Calculated properties

With DD-RSH-CAM with spin-orbit coupling, we obtain for Mg3TeSe2 (space group Cc) a calculated excess of the least direct gap over the band gap by DD-RSH-CAM of 0.00 eV.

With r²SCAN+U, we obtain for Ag$_3$In$_2$V$_3$O$_{12}$ (space group Ia$\bar{3}$d) (temperature: 300) a lattice thermal conductivity in its best direction at 300 K by the Boltzmann equation in r2SCAN+U of 1.10 W/(m K), a mean lattice thermal conductivity with one isotope of each element at 300 K by the Boltzmann equation in r2SCAN+U of 1.13 W/(m K), a share of the heat-carrying phonons' scattering that is by four-phonon collisions at 300 K by the Boltzmann equation in r2SCAN+U of 14.1 %, a free path beyond which half of the heat is carried at 300 K by the Boltzmann equation in r2SCAN+U of 5.0 nm, a lattice thermal conductivity along a at 300 K by the Boltzmann equation in r2SCAN+U of 1.10 W/(m K) and a lattice thermal conductivity along b at 300 K by the Boltzmann equation in r2SCAN+U of 1.10 W/(m K).

With r2SCAN meta-GGA, we obtain for Mg5Al6O14 (space group P1) a net moment of 0.00 μB/atom.

With r²SCAN+U, we obtain for the (0001) surface of NiGeO3 (space group R-3) an ionization energy of 5.76 eV.

Calculations on ordered InTe$_{0.5}$Se$_{0.5}$ (space group R3m) with r²SCAN+rVV10 yield a volume of 32.6 Å³/atom.

Calculations on Ag$_2$Be$_9$S$_{10}$ (space group P$\bar{4}$m2) (temperature: 300) with Boltzmann equation in PET-MAD, on a structure that the potential relaxed and DFT didn't yield a mean lattice thermal conductivity at 300 K by the Boltzmann equation in a learned potential of 7.43 W/(m K), a lattice thermal conductivity in its best direction at 300 K by the Boltzmann equation in a learned potential of 10.31 W/(m K), a lattice thermal conductivity in its worst direction at 300 K by the Boltzmann equation in a learned potential of 1.66 W/(m K), a ratio of the best direction's lattice thermal conductivity to the worst's at 300 K by the Boltzmann equation in a learned potential of 6.21, a mean lattice thermal conductivity with one isotope of each element at 300 K by the Boltzmann equation in a learned potential of 7.62 W/(m K) and a mean width of the phonons, as a share of their frequency, at 300 K by the Boltzmann equation in a learned potential of 2.25 %.

With phonons alone in r²SCAN, at 300 K, we obtain for Zr$_3$GeN (space group Cmcm) (spin-orbit: if heavy) a phonon-limited resistivity at 300 K in r2SCAN, with any correction for spin-orbit coupling of 36.78 μΩ cm and a mean free path of electrons at 300 K in r2SCAN, with any correction for spin-orbit coupling of 5.6 nm.

With r2SCAN meta-GGA, we obtain for Cu$_3$AgP$_8$ (space group P2$_1$) a net moment of 0.00 μB/atom.

With vdW-DF3-opt2, we obtain for Ta2In2CS2 (space group R-3m) a density of 8.37 g/cm³, an energy above competing phases of 5 meV/atom and a states at Fermi level of 0.33 per eV per atom.

Calculations on KFeS2 (space group Pbca) with r2SCAN meta-GGA yield a net moment of 0.00 μB/atom.

Calculations on Pd$_4$Si (space group Cmmm) with r2SCAN meta-GGA yield a shear modulus of 57 GPa and a Young's modulus of 154 GPa. When Pd4Si (amorphous) is measured, the shear modulus is 35.5 GPa (293 K) and the Young's modulus is 88 GPa.

Calculations on TaC (space group P6$_3$/mmc) with r2SCAN meta-GGA yield a volume of 11.2 Å³/atom. Experiment gives TaC (Fm-3m) a volume of 11.04 Å³/atom (diffraction).

With HSE06 hybrid DFT, we obtain for CsVW$_2$N$_6$ (space group I4$_1$/a) a calculated least direct gap of 2.39 eV.

With r2SCAN meta-GGA, we obtain for the (210) surface plane of CaGeO$_3$ perovskite (space group Pnma) a surface energy of 1.28 J/m2.

Calculations on ordered Sr$_{0.75}$Ca$_{0.25}$B$_2$O$_4$ (space group P2) with G0W0 with spin-orbit coupling yield a calculated band gap of 8.23 eV.

With r2SCAN meta-GGA, we obtain for Ba$_4$Pt$_{11}$In (space group R3m) a volume of 20.8 Å³/atom.

With r2SCAN meta-GGA, we obtain for ScHfAl (space group P63/mmc) a largest atomic moment of 0.47 μB, a magnetisation of 0.26 T, a size of the spin polarisation at Fermi level of 7 % and a lead of parallel spins over the best other order of 4 meV per magnetic atom.

Calculations on BaAu$_2$Bi$_2$ (space group I4/mmm) with r²SCAN+rVV10 yield a density of 11.06 g/cm³, an energy above competing phases of 34 meV/atom, a cohesive energy of 3.53 eV/atom and a states at Fermi level of 0.49 per eV per atom.

With r²SCAN, from the Fermi surface, we obtain for Hf$_2$AuC (space group P6$_3$/mmc) a mean plasma frequency of 3.98 eV.

With r2SCAN meta-GGA, we obtain for RbHgZnF$_6$ (space group P4$_2$/mmc) a spin polarisation of the current, negative for the minority spin of 0.00 %, a lowest plasma frequency of any direction of 2.65 eV, a highest plasma frequency of any direction of 2.69 eV, a resistivity times mean free path of 26.8 10⁻¹⁶ Ω m², a resistivity times mean free path, along the best axis of 26.4 10⁻¹⁶ Ω m² and a resistivity times mean free path, along the worst axis of 27.1 10⁻¹⁶ Ω m².

Calculations on HoOCl (space group P4/nmm) (temperature: 300) with HSE06 hybrid DFT yield a lattice thermal conductivity along c at 300 K by the Boltzmann equation in HSE06 of 1.02 W/(m K).

Calculations on Cu$_2$TiO$_3$ (space group Pmmn) with r²SCAN+U+rVV10 (remark: without LO-TO splitting) yield a top optical phonon of 687 cm-1.

Calculations on SiB$_2$O$_5$ (space group C2) with HSE06 hybrid DFT yield a net moment of 0.00 μB/atom.

With r²SCAN+rVV10, we obtain for SbAs (space group Pnma) an energy of formation of 0.01 eV/atom.